formula, space group, system, measured, theory, volume per atom [Å3/atom]
LiGaO2, No. 227, -, LiGaO2 (Pna21): volume 10.75 Å³/atom (diffraction), MACE-MPA-0 (machine-learned potential), 9.0
WS2, No. 194, "(0001) biaxial strain, ε = +4.5%", unstrained WS2 (P63/mmc): volume 17.68 Å³/atom (diffraction), SevenNet-l3i5+D3(BJ) (machine-learned potential), 18.7